* orthorhombic K2MgTe2 (Ibam): HSE06 theoretical minimum direct band gap 3.41 eV, bandgap calculated with spin–orbit coupling (SOC) 3.16 eV
* GeSi7 (R3m): HSE06 theoretical minimum direct band gap 1.99 eV, bandgap calculated with spin–orbit coupling (SOC) 1.04 eV, theoretical density 2.74 g/cm³, energy relative to the most stable decomposition products 7 meV/atom
* chalcopyrite LiInSe2 (I-42d): HSE06 theoretical minimum direct band gap 2.58 eV, bandgap calculated with spin–orbit coupling (SOC) 2.46 eV, theoretical density 4.41 g/cm³, energy relative to the most stable decomposition products -83 meV/atom [experiment: LiInSe2 (Pna21): band gap = 2.83 eV (298 K), band gap = 2.8 eV (295 K, optical absorption); LiInSe2 (orthorhombic, Pna21): density = 4.47 g/cm³]
* MgTi2O2(PO4)2 (P21/c): HSE06 theoretical minimum direct band gap 5.27 eV, theoretical density 3.26 g/cm³, energy relative to the most stable decomposition products -6 meV/atom [experiment: band gap = 3.37 eV (powder, diffuse reflectance)]
* rhombohedral Zn2Ga2O5 (R3m): HSE06 theoretical minimum direct band gap 3.00 eV
* hexagonal Bi2Si3O9 (P63/m): HSE06 theoretical minimum direct band gap 5.09 eV
* monoclinic ordered In0.5GaAl0.5O3 (Cm): HSE06 theoretical minimum direct band gap 4.17 eV, theoretical density 5.67 g/cm³, energy relative to the most stable decomposition products 47 meV/atom
* Y3ZrO6 (R-3): HSE06 theoretical minimum direct band gap 1.08 eV
* BaGa2SiSe6 (P1): HSE06 theoretical minimum direct band gap 3.29 eV, bandgap calculated with spin–orbit coupling (SOC) 3.07 eV [experiment: BaGa2SiSe6 (trigonal, R3): band gap = 2.88 eV]
* trigonal LaCuSe2 (P3m1): HSE06 theoretical minimum direct band gap 2.52 eV, bandgap calculated with spin–orbit coupling (SOC) 2.08 eV
* hexagonal GeO2: HSE06 theoretical minimum direct band gap 5.53 eV, bandgap calculated with spin–orbit coupling (SOC) 5.48 eV [experiment: band gap = 6.6 eV (hexagonal, quartz type)]
* MgZn2Se2S (Cmc21): HSE06 theoretical minimum direct band gap 3.18 eV, bandgap calculated with spin–orbit coupling (SOC) 3.09 eV
* WZ InP: HSE06 theoretical minimum direct band gap 1.44 eV, bandgap calculated with spin–orbit coupling (SOC) 1.41 eV, theoretical density 4.71 g/cm³, energy relative to the most stable decomposition products -255 meV/atom [experiment: InP (P63mc): band gap = 1.42 eV (nanostructure, 300 K, photoluminescence); InP (cubic -43m, F-43m): density = 4787 kg/m³, or 4.787 g/cm³]
* hexagonal InTe (P63/mmc): HSE06+D3 theoretical minimum direct band gap 1.08 eV, bandgap calculated with spin–orbit coupling (SOC) 0.70 eV, theoretical density 5.93 g/cm³, energy relative to the most stable decomposition products -18 meV/atom [experiment: InTe (P63/mmc): band gap = 2.1 eV (film, 1 layer, scanning tunnelling spectroscopy), band gap = 1.8 eV (film, 2 layers, scanning tunnelling spectroscopy); InTe (tetragonal, I4/mcm): density = 6.29 g/cm³]
* MnTaO4 (I41md): HSE06 theoretical minimum direct band gap 3.20 eV, theoretical density 7.42 g/cm³, energy relative to the most stable decomposition products 16 meV/atom
* tetragonal Ag2BeSnSe4 (I-42m): HSE06 theoretical minimum direct band gap 0.73 eV